Calculated properties

1. HfVSi4C6 (space group Cm): hybrid DFT (HSE06) largest atomic spin magnetic moment 1.047 μ_B
2. NiPbC2O6 (space group R-3m, no. 166): optB88-vdW hole effective mass (harmonic mean over directions) 3.167 m_0, largest atomic spin magnetic moment 1.617 μ_B
3. Al2CuO4 (space group Fd-3m, no. 227), +1% strain applied along the [001] axis: DFT (r2SCAN) net spin moment 0.14 μB/atom
4. Ir3Fe (space group Cmcm): DFT (r2SCAN) net spin moment 0.00 μB/atom
5. Ge2In2S5 (space group P-3m1, no. 164): DFT (LDA) electron effective mass m* 0.29 m_0
6. MgSr3Ba4Ge4 (space group Pm, no. 6): hybrid DFT (HSE06) first-shell ⟨d⟩ at the Ge site 3.373 Å
7. Ta2O5 (space group C2/m), -1.5% biaxial strain in the (010) plane: DFT (PBEsol) V/N 17.6 Å³/atom [expt.: unstrained Ta2O5 (Pmmm): volume = 12.73 Å³/atom (diffraction)]
8. Al3AgNi2Y3 (space group P-62m, no. 189): OFR2 computed band gap Eg 0.00 eV
9. Mn2Ti7 (space group C2/m, no. 12): PET-OMat-S (machine-learned potential) E_form -0.16 eV/atom
10. NiPdPtCo (space group P2/m, no. 10): WC net spin moment 0.82 μB/atom
11. Ge5SSe3Te (space group I4mm): DFT (r2SCAN) hole effective mass (harmonic mean over directions) 0.105 m_0
12. V2Ag2MgBaO8 (space group P-3, no. 147), +1.6% strain applied along the [0001] axis: DFT (r2SCAN) elastic strain energy 0.842 meV/atom, stress along the uniaxial loading direction (positive for tension) 1.460 GPa